DFT results

At the GGA-PBE level, RbCuMnN$_{2}$ (P$\bar{4}$m2, #115) shows a density of states within about 0.2 eV of the Fermi energy of 0.403 states/eV per atom, a spin polarization ratio near the Fermi energy of 86.64 % and a largest on-site spin moment of 2.956 μ_B.

According to GGA-PBEsol, Ru$_{6}$Ge$_{2}$Si (P$\bar{6}$, #174) (biaxially strained by -1% in the (0001) plane) has a cell volume per atom of 14 Å³ per atom.

According to GGA-PBE, Ti$_{2}$TaWCo$_{8}$ (R3m, #160) (biaxially strained by +1% in the (0001) plane) has a cell parameter a of 4.748 Å, a cell length c of 22.89 Å, a mass per unit volume of 10.39 g/cc, a ⟨d$_{NN}$⟩ of 2.466 Å, a shortest Ta–neighbor distance in the first coordination shell of 2.730 Å and a largest Ta–ligand distance in the first coordination shell of 2.942 Å.

According to r²SCAN, ZrWSi (P-62m) has a density of states within about 0.2 eV of the Fermi energy of 0.947 states/eV per atom.

At the GGA-PBE level, MgAl (Fd$\bar{3}$m, #227) shows a cell volume per atom of 19 Å³ per atom.

At the GFN1-xTB (tight binding) level, SnSi$_{4}$C$_{5}$ (R3m, #160) shows an electron effective mass of 0.66 mₑ.

At the CHGNet 0.3.0 (machine-learned potential) level, IrPt$_{3}$Si$_{4}$ (Pm, #6) (sheared by +3% between the [001] and [010] axes) shows a ΔE vs. the undeformed cell of -4.374 meV/atom and a shear stress τ of 0.254 GPa.

According to GGA-PBEsol, B1 strontium selenide (biaxially strained by +3% in the (001) plane) (remark: without LO-TO splitting) has a highest optical phonon frequency at Γ of 149 cm-1. Experimentally, unstrained SrSe (Fm-3m) has a zone-centre TO phonon of 141 cm⁻¹.

At the PBE+D3(BJ) level, a sheet of Ge shows a lowest zone-center optical phonon frequency (negative if imaginary) of -144.4 cm-1.

At the LDA level, MoReS2Se2 (P-6m2) shows a density of states within about 0.2 eV of the Fermi energy of 0.463 states/eV per atom.

At the PBE0 level, SbGaS$_{2}$Te (Imm2, #44) shows a computed band gap E$_{g}$ of 1.0 eV.

At the GGA-PBEsol level, SnPb$_{2}$S$_{3}$ (Immm, #71) (biaxially strained by +3% in the (001) plane) shows a ΔE vs. the undeformed cell of 13.92 meV/atom and a direction-averaged in-plane stress σ$_{ip}$ (positive for tension) of 2.898 GPa.

At the GGA-PBE level, a two-dimensional crystal of CoMoS$_{2}$Se$_{2}$ (uniaxially strained in-plane by -3%, normal to a shortest lattice vector) shows a net spin moment of 0.2 μB per atom.

At the GGA-PBEsol level, Lu$_{2}$CoIn$_{3}$ (P6$_{3}$/mmc, #194) (under uniaxial strain of +2.4% in the [0001] direction, other dimensions fixed) shows a net spin moment of 0.0 μB per atom.

According to GGA-PBE, LiRuCd2 (Fm-3m) (on the lattice of LiRuIn2) (remark: doubtful) has a density of states within about 0.2 eV of the Fermi energy of 0.592 states/eV per atom.

According to PBE+D3, GaSbSeTe$_{2}$ (Imm2, #44) (remark: doubtful) has a density of states within about 0.2 eV of the Fermi energy of 0.343 states/eV per atom.

At the GGA-PBEsol level, Sr$_{3}$CrN$_{3}$ (P6$_{3}$/m, #176) (+3% strain applied along the [1$\bar{1}$00] axis) shows a density of states within about 0.4 eV of the Fermi energy of 0.257 states/eV per atom.

At the GGA-PBEsol level, ScSb$_{5}$O$_{12}$ (R$\bar{3}$m, #166) shows a cell volume per atom of 13 Å³ per atom.

At the GGA-PBEsol level, La$_{2}$CH (R$\bar{3}$m, #166) shows a density of states within about 0.2 eV of the Fermi energy of 0.438 states/eV per atom, an avg. Fermi velocity v$_{F}$ of 4.173 10⁵ m/s, a Drude plasma energy ħω_p averaged over directions of 3.577 eV, a Drude plasma frequency for light polarized in the basal plane of 3.971 eV, a ħω_p,c of 2.619 eV and a direction-averaged ρλ of 17.84 10⁻¹⁶ Ω m².

At the r²SCAN level, NaLaPb$_{2}$O$_{6}$ (P4/mmm, #123) shows a cell volume per atom of 15 Å³ per atom.

At the GGA-PBEsol level, Si$_{3}$Ge$_{2}$Sn (P3m1, #156) (biaxially strained by +2.4% in the (0001) plane) shows a ΔE vs. the undeformed cell of 12.73 meV/atom and a direction-averaged in-plane stress σ$_{ip}$ (positive for tension) of 3.511 GPa.

According to GGA-PBE, CuGaSi (F$\bar{4}$3m, #216) has a bulk modulus B of 86 GPa.

According to CHGNet 0.3.0 (machine-learned potential), boron subphosphide (B$_{6}$P) (R$\bar{3}$m, #166) (biaxially strained by +2% in the (10$\bar{1}$0) plane) has a cell volume per atom of 9 Å³ per atom.

At the GGA-PBEsol level, W$_{3}$Mo (P2/m, #10) (biaxially strained by -2.4% in the (100) plane) shows a density of states within about 0.2 eV of the Fermi energy of 0.496 states/eV per atom and an avg. Fermi velocity v$_{F}$ of 7.385 10⁵ m/s.

At the PBE+D3(BJ) level, Cd$_{2}$Cl$_{3}$Br (P3m1, #156) shows an elastic stiffness constant C$_{13}$ of 9.63 GPa, an elastic stiffness constant C$_{33}$ of 19.68 GPa and an elastic stiffness constant C$_{44}$ of 5.33 GPa.

According to r²SCAN, IrNiGe$_{2}$ (Pmc2$_{1}$, #26) (remark: doubtful: it includes the strain energy of another functional's geometry) has an E$_{form}$ of -0.3 eV per atom.

At the PBE+D3(BJ) level, InGa$_{3}$P$_{2}$As$_{2}$ (Pmm2, #25) shows a computed band gap E$_{g}$ of 0.7 eV.

At the GGA-PBE level, beta-silicon nitride (P6$_{3}$/m, #176) (P63/m before relaxation) shows a mean electronic dielectric constant ε$_{∞}$ of 4.250. Experiment gives it an electronic permittivity of 4.

According to r²SCAN, RbLiCrO$_{3}$ (Cmcm, #63) has a net spin moment of 0.3 μB per atom.

According to r2SCAN+D3(BJ), AgSe$_{2}$NbO$_{7}$ (Cmcm, #63) has a cell volume per atom of 14 Å³ per atom. As measured, it has a volume of 14.10 Å³/atom (293 K, diffraction).

According to GGA-PBE, SiGe (Cm, #8) (biaxially strained by -1.6% in the (010) plane) (remark: without LO-TO splitting) has a highest optical phonon frequency at Γ of 481 cm-1. In the lab, Si0.5Ge0.5 (diamond-type random alloy, Fd-3m) shows a highest zone-centre phonon of 490 cm⁻¹ (film, 300 K, Raman scattering).

At the SevenNet-0 (machine-learned potential) level, Ca$_{2}$Pd$_{3}$Ge (R$\bar{3}$m, #166) shows an E$_{form}$ of -0.8 eV per atom.